First-principles data

Crystal & Space group & System & Functional & Remark & Result & lab value \\
\hline
(001) NaAlMo$_2$O$_8$ surface & C2/c & atoms: as cut, against: CdTe & r2SCAN+rVV10 & - & semilocal ionisation energy 6.77 eV; semilocal electron affinity 2.53 eV & - \\
HgBeTe2 & I-42d & (110) surface & r2SCAN+D3 & - & semilocal ionisation energy 5.23 eV; semilocal electron affinity 3.76 eV & - \\
Cs3Bi2Br9 & P-3m1 & (0001) surface, against: water & r2SCAN+rVV10 & the crystal distorts in a learned potential & semilocal ionisation energy 6.26 eV; semilocal electron affinity 3.50 eV & - \\
(010) ordered Ga$_{0.5}$Al$_{0.5}$N surface & Pmc2$_1$ & - & r2SCAN & - & semilocal ionisation energy 6.22 eV; semilocal electron affinity 2.66 eV & - \\
(100) BiOS surface & Cmce & - & r2SCAN+rVV10 & - & semilocal ionisation energy 4.95 eV; semilocal electron affinity 4.32 eV & - \\
(100) orthorhombic BaSi$_2$O$_5$ surface & - & - & r2SCAN+rVV10 & - & semilocal ionisation energy 5.23 eV; semilocal electron affinity -0.21 eV & - \\
Ca11(CN2)2N6 & P42/mnm & (001) surface, atoms: as cut & r2SCAN & - & semilocal ionisation energy 3.53 eV; semilocal electron affinity 2.40 eV & - \\
(110) chalcopyrite CuGaTe$_2$ surface & - & - & r2SCAN & - & semilocal ionisation energy 4.76 eV; semilocal electron affinity 4.04 eV & - \\
(110) CdSbP surface & I2$_1$2$_1$2$_1$ & - & r2SCAN+rVV10 & - & semilocal ionisation energy 4.15 eV; semilocal electron affinity 3.93 eV & - \\
(10$\bar{1}$0) LiNbO3-type ZnSnO$_3$ surface & - & - & r2SCAN+rVV10 & - & semilocal ionisation energy 7.00 eV; semilocal electron affinity 4.98 eV & - \\
(100) BiInO$_3$ surface & Pna2$_1$ & atoms: as cut, against: GaAs & r2SCAN & - & semilocal ionisation energy 6.98 eV; semilocal electron affinity 3.52 eV; barrier for electrons from GaAs without a hybrid 0.64 eV; barrier for holes from GaAs without a hybrid 1.86 eV; limiting barrier from GaAs without a hybrid 0.64 eV & - \\
LiSbF6 & Fm-3m & (100) surface, atoms: as cut & r2SCAN+rVV10 & - & semilocal ionisation energy 10.79 eV; semilocal electron affinity 4.70 eV & - \\
(110) Ba$_3$In$_2$O$_6$ surface & I4/mmm & against: water & r2SCAN+rVV10 & - & semilocal ionisation energy 5.91 eV; semilocal electron affinity 4.57 eV & - \\
(001) ZrGeO$_4$ surface & I4$_1$/a & - & r2SCAN & - & semilocal ionisation energy 7.96 eV; semilocal electron affinity 3.39 eV & - \\
(210) La$_2$ZrO$_5$ surface & Pnma & - & r2SCAN+rVV10 & - & semilocal ionisation energy 6.13 eV; semilocal electron affinity 1.64 eV & - \\
(110) zinc-blende ZnS surface & - & - & r2SCAN+D3 & - & semilocal ionisation energy 6.30 eV; semilocal electron affinity 3.53 eV & ionisation energy 7.5 eV ((110) face, photoemission), electron affinity 3.8 eV ((110) face, photoemission ionisation energy minus band gap) \\
(100) GaSiO$_3$ surface & P2$_1$ & - & r2SCAN+rVV10 & about 0.4 eV less on a face of like energy & semilocal ionisation energy 5.64 eV; semilocal electron affinity 4.38 eV & - \\
(100) TbBi$_2$O$_4$Br surface & P4/mmm & - & r2SCAN+rVV10 & 4f levels left out & semilocal ionisation energy 5.30 eV; semilocal electron affinity 3.59 eV & - \\
(11$\bar{2}$0) Sr$_3$Al$_2$O$_6$ surface & R$\bar{3}$m & - & r2SCAN+rVV10 & a learned potential puts a cut that couldn't be used 1.03 J/m² lower; the crystal distorts in a learned potential & semilocal ionisation energy 4.17 eV; semilocal electron affinity 0.26 eV & - \\
(001) K$_3$VO$_4$ surface & I$\bar{4}$2m & - & r2SCAN+rVV10 & the crystal distorts in a learned potential & semilocal ionisation energy 4.71 eV; semilocal electron affinity 0.50 eV & - \\
(010) RbGdW$_2$O$_8$ surface & C2/c & - & r2SCAN+U+rVV10 & - & semilocal ionisation energy 4.82 eV; semilocal electron affinity 0.69 eV & - \\
(010) Li$_5$AlSi$_2$O$_8$ surface & Pc & - & r2SCAN+rVV10 & - & semilocal ionisation energy 6.39 eV; semilocal electron affinity 0.61 eV & - \\
(10$\bar{1}$2) Ca$_4$Ta$_2$O$_9$ surface & P$\bar{3}$c1 & - & r2SCAN & - & semilocal ionisation energy 5.88 eV; semilocal electron affinity 0.76 eV & - \\
(110) ordered MgTe$_{0.25}$Se$_{0.75}$ surface & P$\bar{4}$3m & atoms: as cut & r2SCAN & - & semilocal ionisation energy 5.34 eV; semilocal electron affinity 2.62 eV & - \\
(110) Be$_2$PbSiP$_4$ surface & I$\bar{4}$ & - & r2SCAN+rVV10 & from the mean of two faces 0.4 eV apart & semilocal ionisation energy 5.40 eV; semilocal electron affinity 5.21 eV & - \\
(001) Bi$_2$WO$_4$(TeO$_3$)$_2$ surface & C2/c & - & r2SCAN+rVV10 & - & semilocal ionisation energy 6.77 eV; semilocal electron affinity 3.60 eV & - \\
(010) Bi$_2$WO$_6$ surface & Aea2 & against: GaAs & r2SCAN+rVV10 & - & semilocal ionisation energy 7.56 eV; semilocal electron affinity 5.25 eV & - \\